Simulation summary

Formula	Space group	Case	expt.	Method	Calculated band gap Eg [eV]
LuRu₂GeSi	No. 42	-	-	r2SCAN meta-GGA	0.0
CaAl2S4	I422	on the lattice of SrAl2S4	CaAl2S4 (Fddd): optical gap 4.83 eV (at 13 K, by optical absorption, on a single crystal)	DFT (PBEsol)	3.4
IrPtGeSi	No. 31	-	-	HISS+SOC	0.0
C₄S₆	No. 14	-	-	HSE06+D3(BJ)	2.4
Al6P5Sb	P3m1	-	-	revM11	5.1
cinnabar (HgS)	P3221	-	band gap 2.1 eV (cinnabar (alpha), direct)	HSE06+D3(BJ)	2.1
ordered Ba₁.₅Sr₁.₅OS₂	No. 8	-	-	HSE06 hybrid DFT	3.3
CdAlSiN3	P21	-3% biaxial strain in the (100) plane	-	HSE06 hybrid DFT	3.3
RbRhO₂	No. 166	-	-	HSE06 hybrid DFT	3.2
In₄AlP₄Bi	No. 44	-	-	DFT (PBEsol)	0.0
tungstenite (tungsten disulphide)	No. 194	under uniaxial strain of +2% in the [11̄00] direction	unstrained WS2 (layer-type, P63/mmc): band gap 1.35 eV	DD-r²SCANH	1.5
ordered In₀.₂₅Ga₀.₇₅P₀.₇₅As₀.₂₅	No. 160	-	-	GW (G0W0@HSE06)	1.4
SrAg₆F₈	No. 148	uniaxial [11̄00] strain of +3%, laterally clamped	-	RS-DDH	3.4
Cs3Au2I	Immm	-1% uniaxial strain along [001]	-	MN12-SX	2.8
Rh₄As₄SO₃	No. 8	-	-	HSE06 hybrid DFT	1.2
ordered Ga₀.₇₅Al₀.₂₅N	No. 38	-	Ga0.75Al0.25N (alloy): optical gap 4.2 eV (film, nanostructure, 10 K, approximate absorption edge, waveguide layer in GaN quantum dot heterostructure, photoluminescence excitation)	HSE06 hybrid DFT	3.5
wurtz-kesterite copper zinc silicon sulfide	-	-	Cu2ZnSiS4 (α, orthorhombic): band gap 3.04 eV	HSE06 hybrid DFT	3.1
CdZn3Te2Se2	Pmm2	-	-	DFT-LDA	0.6
Na₂YAgI₅Br	No. 1	-	-	DFT (PBEsol)	2.9
rock-salt BaSe	Fm-3m	-	band gap 3.42 eV (NaCl type, single crystal, 2 K, indirect, X conduction band to Γ valence band)	B3PW91	3.2
Ta₂Nb₂CN	No. 156	+2% isotropic strain within the (112̄0) plane	-	HSE06 hybrid DFT	0.0
gamma-indium monoselenide	No. 160	-	band gap 1.29 eV (γ)	evGW0@r²SCAN	1.4
RbCdSb	No. 194	-	-	LC-ωPBE	5.0
GeSi7	I-42m	+1% biaxial strain in the (001) plane	-	HSE06 hybrid DFT	1.0